We ran PBEsol on tetragonal ordered InP$_{0.5}$As$_{0.5}$ (P$\bar{4}$m2, no. 115) and found that its single-crystal elastic constant C44 is 38.21 GPa, its Poisson's ratio (Voigt–Reuss–Hill average) is 0.296, its Vickers hardness H$_{V}$ from an empirical formula is 4.339 GPa, its polycrystalline longitudinal sound velocity is 4.362 km/s, its transverse sound velocity v$_{t}$ of the polycrystalline aggregate is 2.348 km/s and its elastic-constant Debye temperature T$_{D}$ is 261.0 K.

We ran PBEsol on LiNbO2 (P63/mmc) and found that its a is 2.891 Å, its c lattice constant is 10.39 Å, its theoretical density is 5.821 g/cm^3 and its mean distance to the closest neighbouring atom is 2.110 Å. Measurements on it find a = 2.9, c = 10.46 Å (experimental value quoted from earlier work).

When YAlN2 (P3m1) is calculated with PBEsol, the a is 3.459 Å, the c lattice constant is 5.436 Å, the theoretical density is 4.241 g/cm^3, the mean distance to the closest neighbouring atom is 1.977 Å, the d$_{min}$(N–first shell) is 1.857 Å and the first-shell N bond distance (max.) is 2.055 Å.

When orthorhombic Mg$_{4}$H$_{5}$F$_{3}$ (Imm2, no. 44) is calculated with PBEsol, the formation energy per atom is -1.45 eV/atom.

We ran PBEsol on marcasite-type FeSe2 (Pnnm) (-1% uniaxial strain along [001]) (remark: without LO-TO splitting) and found that its maximum zone-center phonon frequency (no LO-TO splitting) is 333 cm-1.

We ran PBEsol on hexagonal lithium phosphide and found that its bulk elastic modulus is 41 GPa. In the lab, it shows a bulk modulus of 30 GPa (hexagonal Na3As-type, powder, 300 K, XRD pressure-volume data).

We ran PBEsol on cubic ZnPt (Pm$\bar{3}$m, no. 221) and found that its V/N is 13.9 Å³ per atom. When ZnPt (P4/mmm) is measured, the volume is 14.40 Å³/atom (diffraction).

When dolomite-type SrB$_{2}$SnO$_{6}$ (R$\bar{3}$, no. 148) is calculated with PBEsol, the single-crystal elastic constant C33 is 119.8 GPa, the single-crystal elastic constant C44 is 41.58 GPa, the Poisson's ratio (Voigt–Reuss–Hill average) is 0.309, the polycrystalline longitudinal sound velocity is 6.327 km/s, the transverse sound velocity v$_{t}$ of the polycrystalline aggregate is 3.328 km/s and the elastic-constant Debye temperature T$_{D}$ is 485.0 K.